When rhombohedral PbAl2ZrO6 in R32, no. 155 is calculated with r²SCAN, the computed band gap is 2.43 eV. When Sr2BiNbO6 in Pmm2 is calculated with GGA-PBEsol, the computed band gap is 1.37 eV. When GaTaO4 in P1 is calculated with DFT-LDA, the computed band gap is 3.98 eV. Experiment gives GaTaO4 (P2/c) a band gap of 4.61 eV (powder, diffuse reflectance). We ran PBEsol+D3 on tetragonal ordered Al0.5Ga0.5Sb in P-4m2, no. 115 and found that its computed band gap is 0.48 eV. When orthorhombic In3GaTe2Se2 in F222, no. 22 (external pressure of 1.5 GPa) is calculated with r²SCAN, the computed band gap is 0.00 eV. We ran GW (G0W0 from PBE) on rhombohedral Al2O3 in R-3, no. 148 ((0001) in-plane biaxial strain of -3%) and found that its computed band gap is 8.96 eV. In experiments on unstrained Al2O3 (phase not stated), the band gap is 8.7 eV (approximate value). When enargite-type Cu3PSe4 ((100) in-plane biaxial strain of +0.5%) is calculated with HSEsol, the computed band gap is 1.05 eV. As measured, unstrained Cu3PSe4 (Pmn21) has a band gap of 1.35 eV (optical band gap). When InAlN2 in P3m1 is calculated with HSE06@PBE, the computed band gap is 1.25 eV. In the lab, Al0.5In0.5N (alloy, wurtzite, P63mc) shows an optical gap of 2.56 eV (film, sputtered on sapphire, degenerate n-type 10^20-10^21 cm-3, Burstein-Moss shifted). We ran r2SCAN0 on tetragonal In3PAs2 in I-4m2, no. 119 and found that its computed band gap is 1.22 eV. When In3PAs2 (alloy, F-43m) is measured, the band gap is 0.7 eV (0 K, transmission edge and photoluminescence). When monoclinic GaSbSTe2 in Pm, no. 6 is calculated with GGA-PBEsol, the computed band gap is 0.00 eV. When tetragonal HfTiV4H8 in I-4, no. 82 (external pressure of 8 GPa) is calculated with r²SCAN, the computed band gap is 0.00 eV. When Hf2ZrTiO8 in C222 (+2.4% biaxial strain in the (001) plane) is calculated with GGA-PBE, the computed band gap is 2.92 eV. We ran LAK on rhombohedral ordered In1.5Al0.5O3 in R3, no. 146 ((0001) in-plane biaxial strain of -1.6%) and found that its computed band gap is 3.05 eV. When cubic perovskite BaZrO3 (under uniaxial strain of +0.75% in the [001] direction) is calculated with HSE06@PBE, the computed band gap is 4.97 eV. As measured, unstrained BaZrO3 (Pm-3m) has a band gap of 5.02 eV (powder, diffuse reflectance). When ZnSiN2 in P3m1 (-1.2% biaxial strain in the (0001) plane) is calculated with GW (G0W0 from PBE), the computed band gap is 1.89 eV. When rhombohedral AuAlI4 in R-3m, no. 166 (external pressure of 2 GPa) is calculated with r2SCAN+D3(BJ), the computed band gap is 0.00 eV.